Calculated properties

Crystal  Space group  Theory  Volume [Å³/atom]  observed
La8Mg2In  C2/m  r2SCAN  34.4  -
Rb$_3$Zn$_2$PdF$_9$  P$\bar{3}$m1  r2SCAN  14.5  -
SrIr$_3$Ge$_7$  R$\bar{3}$c  r2SCAN  17.3  -
CdSn3I6Br2  C2/m  r2SCAN+rVV10  38.3  -
Rh7In  Fm-3m  r2SCAN  14.3  -
Sc$_3$Ni$_8$Pt  R3m  r2SCAN  13.0  -
monoclinic double perovskite Lu$_2$NiMnO$_6$  -  r2SCAN+U  10.5  -
GdYZr$_2$Sb$_2$  I4mm  r2SCAN+rVV10  25.4  -
Cu$_3$(TeO$_3$)$_2$F$_2$  C2/m  r2SCAN+U+rVV10  14.3  -
Ca$_4$IrSn  C2/c  r2SCAN  29.7  -
Ni9Al2Si  P4/mmm  r2SCAN  10.8  -
MnGeS3  P21/c  r2SCAN+rVV10  23.9  -
La3Y13  Amm2  r2SCAN  34.6  -
KNaCe2Br8  P2/m  r2SCAN+U  37.4  -
Y$_2$PdCu$_3$Ga$_4$  P$\bar{4}$m2  r2SCAN  17.1  -
C$_{28}$H$_{20}$N$_2$O$_4$  P$\bar{1}$  r2SCAN+rVV10  9.8  -
Ti$_2$Ru$_3$Si  Cmmm  r2SCAN  13.7  -
Sr$_3$YIn$_4$  P4/mmm  r2SCAN  31.5  -
Sr$_4$IrSn  C2/c  r2SCAN  35.5  -
BaCu4TiO(PO4)4  P4/nmm  r2SCAN  12.3  BaCu4TiO(PO4)4 (P4212): volume 12.16 Å³/atom (294 K, diffraction)
Yb(CO$_3$)(OH)  P2$_1$2$_1$2$_1$  r2SCAN  10.0  -
VNi$_2$Al$_5$  I4/mmm  r2SCAN  13.2  -
NaBa$_2$Cu$_3$S$_5$  C2/m  r2SCAN  21.3  volume 21.35 Å³/atom (293 K, diffraction)
TmHI$_2$  R3m  r2SCAN+rVV10  25.6  -
MgMn5Cl12  C2/m  r2SCAN+U+rVV10  22.7  -
MgZrPd  P$\bar{6}$2m  r2SCAN  19.0  -
C$_{10}$H$_{14}$B$_2$CdCl$_4$N$_2$O$_4$  P$\bar{1}$  r2SCAN+rVV10  10.9  -
BiB$_2$O$_4$F  P3$_2$  r2SCAN  10.6  volume 10.52 Å³/atom (diffraction)
Ag5AuTe3  C2/c  r2SCAN  24.3  -
MgVRhIr  P4mm  r2SCAN  14.3  -
La3Y  Cmmm  r2SCAN  36.1  -
RhAuZn$_6$  Fmmm  r2SCAN  14.3  -